At the r²SCAN level, AgCu2PS4 (space group I-42m) shows an a-axis lattice constant of 5.499 angstrom, a unit-cell edge length c of 9.724 angstrom, a ρ_calc of 4.452 g/cc and a mean nearest-neighbour distance of 2.188 angstrom.
At the GGA-PBEsol level, NbFeIrNi (space group Pmmm) (-1.5% biaxial strain in the (001) plane) shows an a-axis lattice constant of 3.635 angstrom, a lattice constant b of 3.666 angstrom, a unit-cell edge length c of 3.832 angstrom, a ρ_calc of 12.99 g/cc, a mean nearest-neighbour distance of 2.581 angstrom and a shortest Ni–neighbor distance in the first coordination shell of 2.581 angstrom.
At the r²SCAN+D3(BJ) level, CBr3F (space group Pnma, No. 62) shows an a-axis lattice constant of 8.521 angstrom, a lattice constant b of 9.697 angstrom, a unit-cell edge length c of 6.305 angstrom, a ρ_calc of 3.451 g/cc, a mean nearest-neighbour distance of 1.700 angstrom and a shortest F–neighbor distance in the first coordination shell of 1.337 angstrom. When it is measured, a = 8.493, b = 9.644, c = 6.227 Å (1.5 K, powder neutron diffraction, on the paper's own axes).
At the HSE level, Zn3Cd2MgS6 (space group P3m1, No. 156) (+2% (11-20) biaxial strain) shows an a-axis lattice constant of 4.008 angstrom, a unit-cell edge length c of 19.96 angstrom, a ρ_calc of 3.883 g/cc, a mean nearest-neighbour distance of 2.424 angstrom, a shortest S–neighbor distance in the first coordination shell of 2.367 angstrom and a largest S–ligand distance in the first coordination shell of 2.567 angstrom.